Computed values

ZnMg4O5 (space group R-3m), biaxial ε_∥ = -0.8%, (0001) plane by HSE06+BSE => binding energy of the first direct exciton 0.669 eV, n_BSE(589 nm) 1.855
Al5PN2Sb2 (space group Imm2) by optB86b-vdW => electronic density of states near the Fermi level (within about 0.2 eV) 0.298 states/eV per atom
VCu2NaSe4 (space group P-42m) by BLYP => conduction-band effective mass 3.00 m₀
LaMg2As2 (space group P-3m1) by GGA-PBEsol (remark: without LO-TO splitting) => maximum zone-center phonon frequency (no LO-TO splitting) 274 cm⁻¹
BaMn2NAs (space group I4mm) by GGA-PBEsol => total magnetic moment per atom 0.5 μB/atom
Sc2CS (space group P63/mmc) by r²SCAN => volume 15 Å³/atom
ReBa2KO6 (space group Fm-3m) by vdW-DF-cx => volume 16 Å³/atom
SnCd2O4 (space group Pbam), biaxial ε_∥ = +1.2%, (100) plane by HSE => volume 13 Å³/atom; vs experiment: unstrained SnCd2O4 (Pbam): volume = 12.51 Å³/atom (diffraction)
V2ZrB2 (space group I4/mmm) by HSE => calculated band gap 0.0 eV
GaScN2 (space group Pmm2), cell parameters taken from ScInN2 by LDA => calculated minimum direct band gap 0.731 eV
AlGaIn2As4 (space group Pm) by AM05 => mixing energy relative to In3AlAs4 and Ga3AlAs4 in the Amm2 structure 16.91 meV/atom
TaMg5O6 (space group C2/m) by r²SCAN (remark: doubtful: a missing or small moment may come from starting with too little spin, or none) => ρ 5.570 g cm⁻³, mean nearest-neighbor separation 2.067 Å, cell parameter a 5.153 Å, unit cell dimension b 9.500 Å, c 5.164 Å, lattice parameter β (conventional cell) 110.0 °
SnZrS4 (space group Cm) by r2SCAN+D3(BJ)+SOC => calculated band gap 1.3 eV
Rb2AsOF5 (space group I4mm), +1% biaxial strain in the (110) plane, other dimensions held by r²SCAN => energy relative to the unstrained structure 0.465 meV/atom, average in-plane normal stress (+ tensile, − compressive) 0.421 GPa
TiMnAu4 (space group C2/m) by SevenNet-l3i5 (machine-learned potential) (remark: without LO-TO splitting) => maximum zone-center phonon frequency (no LO-TO splitting) 181 cm⁻¹
Al3Mo2 (space group Fdd2), cell parameters taken from Nb2Al3 by r²SCAN => mean nearest-neighbor separation 2.663 Å, avg. NN distance at the Mo site (13 neighbors) 2.939 Å